Computed values

We ran PET-OMAD-S+D3(BJ) (machine-learned potential) on SnZnO₂ [P4mm, #99] and found that its volume is 15.0 Å³/atom.

When magnesium orthogermanate [P-3m1, #164] is calculated with rigid-ion Morse (force field) (remark: without LO-TO splitting), the highest zone-center phonon is 883 cm-1. In experiments on Mg2GeO4 (Fd-3m), the highest zone-centre phonon is 777 cm⁻¹ (powder, Raman).

When Co4Pd [Cmcm] (-1.5% uniaxial strain along [100]) is calculated with PBE, the volume is 11.8 Å³/atom.

We ran PBE on Pb₂AlNbO₆ [P4/mmm, #123] ((100) plane strained biaxially by -1%) and found that its lattice constant c is 7.812 Å, its density is 8.462 g/cm³, its mean distance to the nearest neighbour is 2.091 Å, its shortest distance from Nb to its first shell of neighbours is 1.972 Å, its longest distance from Nb to its first shell of neighbours is 2.007 Å and its strain normal to the (100) plane is 0.739 %.

We ran PBEsol on FeRu [P4/nmm, #129] and found that its magnetic moment is 1.05 μB/atom.

When Y₂GeSiO₇ [Cm, #8] (-1.5% [001] uniaxial strain) is calculated with SevenNet-l3i5+D3(BJ) (machine-learned potential), the energy relative to the unstrained cell is 0.983 meV/atom and the uniaxial stress, positive in tension is -1.528 GPa.

We ran MACE-MPA-0 (machine-learned potential) on LiIn [R-3m] and found that its volume is 21.7 Å³/atom. In experiments on LiIn (Fd-3m), the volume is 19.53 Å³/atom (diffraction).

When Hf₂P₃I₃ [Pm, #6] is calculated with PBE+D3(BJ), the volume is 29.0 Å³/atom.

When HfNb5CN5 [P3m1] (at 4 GPa) is calculated with PBEsol, the volume is 10.6 Å³/atom.

We ran PBEsol on ZrTiN₂O [Cm, #8] (at 20 GPa) and found that its volume is 10.1 Å³/atom.

We ran PET-OMAD-S+D3(BJ) (machine-learned potential) on MgCdZnSe₃ [P3m1, #156] and found that its elastic constant C44 is 11.96 GPa.

When In₆GaAs₇ [R3m, #160] ((0001) plane strained biaxially by +1%) is calculated with PBE, the energy relative to the unstrained cell is 1.796 meV/atom and the mean in-plane stress, positive in tension is 1.009 GPa.

We ran r2SCAN on TaP [P-6m2] (-2.25% biaxial strain in the (11-20) plane, other dimensions held) and found that its density of states within about 0.2 eV of the Fermi level is 0.140 states/eV per atom, its energy relative to the unstrained cell is 28.77 meV/atom and its mean in-plane stress, positive in tension is -13.48 GPa.

We ran HSE06@PBE on Cd₅ZnS₅Se [P3m1, #156] and found that its calculated smallest direct gap is 1.674 eV.

When Er₄Ni₇Ge₆ [Im-3m, #229] is calculated with PBE, the volume is 15.9 Å³/atom.

We ran PBE on wurtzite germanium carbide and found that its volume is 12.2 Å³/atom.

When Ga2AlSb3 [Imm2] (at 1.5 GPa) is calculated with PET-MAD-S 1.6+D3(BJ) (machine-learned potential), the volume is 27.9 Å³/atom.

We ran PBEsol on PtZnSeTe [P4/mmm, #123] and found that its formation energy is -0.20 eV/atom.

We ran PET-OMat-S (machine-learned potential) on CoMg₂ [P-3m1, #164] and found that its lowest optical phonon at the zone centre (negative if imaginary) is 128.3 cm⁻¹.

We ran LDA on low cristobalite (silicon(IV) oxide) (under +2.25% shear between [110] and [001]) and found that its hole mass (harmonic mean over directions) is 1.722 m_e.

When Al₄Ge [R-3m, #166] is calculated with HSE06, the calculated smallest direct gap is 1.005 eV.

We ran PBEsol on TlBPAs [R3m] and found that its volume is 19.7 Å³/atom.

When CuPt-ordered GaP₀.₅As₀.₅ [R3m, #160] is calculated with PBEsol+SOC, the calculated band gap is 0.89 eV. Measurements on GaP0.5As0.5 (alloy, F-43m) find a band gap of 2.0 eV (300 K).

When Mg₃SiSe [P3m1, #156] is calculated with r2SCAN, the volume is 22.2 Å³/atom.